Simulation summary

| crystal | symmetry | system | method | calculated E_gap [eV] | expt. |
|---|---|---|---|---|---|
| rubidium bismuth sulfide (RbBiS2) | R-3m, rhombohedral | - | hybrid DFT (HSE06) | 2.05 | band gap = 1.36 eV (300 K, thermal gap) |
| rubidium polyphosphate | C2221, orthorhombic | - | DFT (r2SCAN) | 5.90 | - |
| strontium gallium tantalate | I4/m, tetragonal | start: r²SCAN | GW (G0W0 from r2SCAN) | 6.30 | - |
| tetragonal Mn2RhSn | I-4m2, tetragonal | - | r2SCAN+rVV10 | 0.00 | - |
| KOsO2Cl2 | C2221, orthorhombic | - | DFT (r2SCAN) | 0.00 | - |
| cesium zirconium selenide (CsZr2Se6) | Immm, orthorhombic | - | r2SCAN+rVV10 | 0.00 | - |
| thallium bismuth oxide (TlBiO2) | I-4, tetragonal | - | hybrid DFT (HSE06) | 2.48 | - |
| CaCd(SeO3)2 | R-3 | - | DFT (r2SCAN) | 3.46 | - |
| Cs2Se | P4/mmm | - | hybrid DFT (HSE06) | 1.42 | - |
| BeB2C2 | P-4n2, tetragonal | - | DFT (r2SCAN) | 1.55 | - |
| CoPt | Pnma | - | DFT-PBE | 0.00 | CoPt (P4/mmm): band gap = 0 eV (metallic, no gap) |
| WBO4 | I41/amd, tetragonal | - | hybrid DFT (HSE06) | 1.89 | - |
| YGeNbO6 | P312, trigonal | - | DD-r2SCANH with spin-orbit coupling | 5.51 | - |
| beryllium indium aluminum sulfide (Be4In5Al3S16) | P-1, triclinic | - | r2SCANh | 2.74 | - |
| NaAsS2 | P21/c, monoclinic | start: r²SCAN | GW (G0W0 from r2SCAN) | 2.52 | band gap = 2.23 eV |
| bismuth thioiodide | I4/m, tetragonal | - | hybrid DFT (HSE06) | 2.14 | BiSI (Pnma): band gap = 1.59 eV |